First-principles data

Crystal & Space group & System & Method & Remark & Mean electron mass [electron masses] & lab value \\
\hline
tetragonal GaAl3As4 & P-4m2 & - & PBE+D3(BJ) & - & 0.12 & - \\
cubic InB3N4 & P-43m & - & GGA-PBEsol & - & 0.93 & - \\
T2-MgAl2C2 & - & - & GGA-PBEsol & - & 0.35 & - \\
wurtzite ZnO & P63mc & - & GLLB-SC & - & 0.24 & electron mass 0.28 m_e (wurtzite, isotropic) \\
Ca2MgWO6 & Fm-3m & - & r²SCAN & doubtful & 1.12 & - \\
AlBP2 & P-4m2 & - & GGA-PBEsol & - & 0.44 & - \\
cubic ZnTe & F-43m & +3% uniaxial strain along [111], other dimensions held & vdW-DF-C09 & - & 0.07 & unstrained ZnTe (cubic, F-43m): electron mass 0.122 m_e \\
trigonal CsAu3Te2 & P-3m1 & on the lattice of CsAu3Se2 & SCAN & - & 0.24 & - \\
zincblende InP & F-43m & - & GGA-PBE & - & 0.05 & electron mass 0.08 m_e (zincblende, 298 K) \\
BeCdSSe & P3m1 & -1.5% biaxial strain in the (0001) plane & GGA-PBEsol & - & 0.14 & - \\
CaF2 & Fm-3m & +2% biaxial strain in the (111) plane & GLLB-SC & - & 0.62 & - \\
tetragonal Ga3AlP4 & I-42m & on the lattice of Ga3AlAs4 & GLLB-SC & doubtful & 0.13 & - \\
beta-cristobalite SiO2 & I-42d & +1% uniaxial strain along [001] & GGA-PBEsol & - & 0.55 & SiO2 (amorphous): electron mass 0.5 m_e (film, tunnelling effective mass, thermally grown thin oxide, Fowler-Nordheim tunnelling) \\
trigonal BAl2PAs2 & P3m1 & - & PBEsol+D3(BJ) & doubtful & 0.14 & - \\
tetragonal GaBP2 & P-4m2 & - & MS2 & - & 0.37 & - \\
cubic HfNiGe & F-43m & -3.6% biaxial strain in the (001) plane & r²SCAN & - & 0.71 & - \\
CsO3Cl & R3m & - & LDA & - & 1.49 & - \\
rhombohedral RbLuTe2 & R-3m & - & r²SCAN & - & 0.44 & - \\
hexagonal Na3Sb & P63/mmc & - & GLLB-SC & - & 0.15 & - \\
rhombohedral KLaS2 & R-3m & at 4.5 GPa & GGA-PBEsol & - & 0.56 & - \\
cubic KLi3I4 & Pm-3m & - & PBE+D3(BJ) & - & 0.31 & - \\
rutile MgF2 & - & +2% uniaxial strain along [001], other dimensions held & LAK & - & 0.52 & - \\
trigonal YAlN2 & P3m1 & +3% biaxial strain in the (0001) plane, other dimensions held & GGA-PBEsol & - & 0.22 & - \\
zincblende ZnS & F-43m & -3% uniaxial strain along [001] & LDA & - & 0.17 & unstrained ZnS (F-43m): electron mass 0.2 m_e (infrared cyclotron resonance in pulsed fields) \\